Computed values

We ran PBEsol on the (11-20) surface of Hf4Al2CN [P-3m1] (8.0 Å slab) and found that its electronic density of states near the Fermi level (within about 0.2 eV) is 0.607 states/eV per atom.

We ran PBEsol on a neutral Ag self-interstitial in Ag3In [Cmmm] (32-atom simulation cell, +0.5% equibiaxial strain parallel to (110)) and found that its electronic density of states near the Fermi level (within about 0.4 eV) is 0.284 states/eV per atom.

When Li6AsPO8 [Pm] is calculated with PBE, the mixing energy relative to Li3PO4 and Li3AsO4 in the Pmn21 structure is 2.287 meV atom⁻¹.

When the (010) surface of ZnSnPAs [Cc] (12.3 Å slab) is calculated with PBE, the ionization potential is 5.00 eV.

When neutral antisite As on the Nb sublattice (site 2 of 3) in Nb4AsP3 [C2] (32-atom host supercell) is calculated with PBE, the electronic density of states near the Fermi level (within about 0.4 eV) is 0.377 states/eV per atom.

We ran PET-MAD-S 1.6 (machine-learned potential) on Bi replacing Sn (next to 4 Hf, 4 Ni and 2 Ti) in HfTiNi2Sn2 [Pmn21] (1 of 8 replaced) and found that its substitution energy is 0.80 eV.

We ran PET-OMat-S (machine-learned potential) on the (11-20) surface of Al5AsSb4 [R3m] (4.3 Å film) and found that its γ_surf is 0.45 J m⁻².

When Pt2S2SeTe [P3m1] is calculated with LDA, the electronic density of states near the Fermi level (within about 0.4 eV) is 0.275 states/eV per atom.

We ran PBE on the (010) surface of NbWMo [Fmm2] (4.6 Å slab) and found that its γ_surf is 2.69 J m⁻².

When TiCrTa2O8 [Imm2] is calculated with BLYP (remark: doubtful: it includes the strain energy of another functional's geometry), the ΔE_f is -2.85 eV atom⁻¹.

We ran PBE on GeSi9 [Cm] and found that its calculated maximum gap around the Fermi energy is 0.782 eV and its calculated energy of the lowest unoccupied state relative to the highest occupied state is 0.782 eV.

Experiment gives bulk CdGeP2 (I-42d) a band gap of 1.72 eV. When the (110) surface of chalcopyrite CdGeP2 [I-42d] (6.1 Å film) is calculated with PBEsol, the calculated bandgap is 0.56 eV.

When Cl substituting for S (site 3 of 3) in W2S3Te [R3m] (8.33% Cl) is calculated with PBE+D3(BJ), the lattice parameter along the a axis is 3.228 Å, the unit-cell parameter c is 37.87 Å, the doped-site bond distance d_avg, averaged over the 3 nearest neighbours is 2.482 Å and the relative variation of the volume per atom is 0.119 %.

We ran r2SCAN on the (110) surface of chalcopyrite CuGaS2 [I-42d] (3.8 Å film) and found that its avg. NN distance r_NN is 2.213 Å, its distance between the top and bottom atomic planes of the slab is 2.649 Å and its min. internuclear distance is 2.202 Å.

When Hg3Zn3Se3Te2S [P31m] is calculated with LDA (remark: doubtful: it includes the strain energy of another functional's geometry), the ΔE_f is -0.34 eV atom⁻¹.

When a neutral O vacancy defect in stishovite (SiO2) (24-atom host supercell) is calculated with PBE, the average outward displacement of the defect's nearest neighbors is -0.043 Å and the max. displacement of host atoms is 0.084 Å.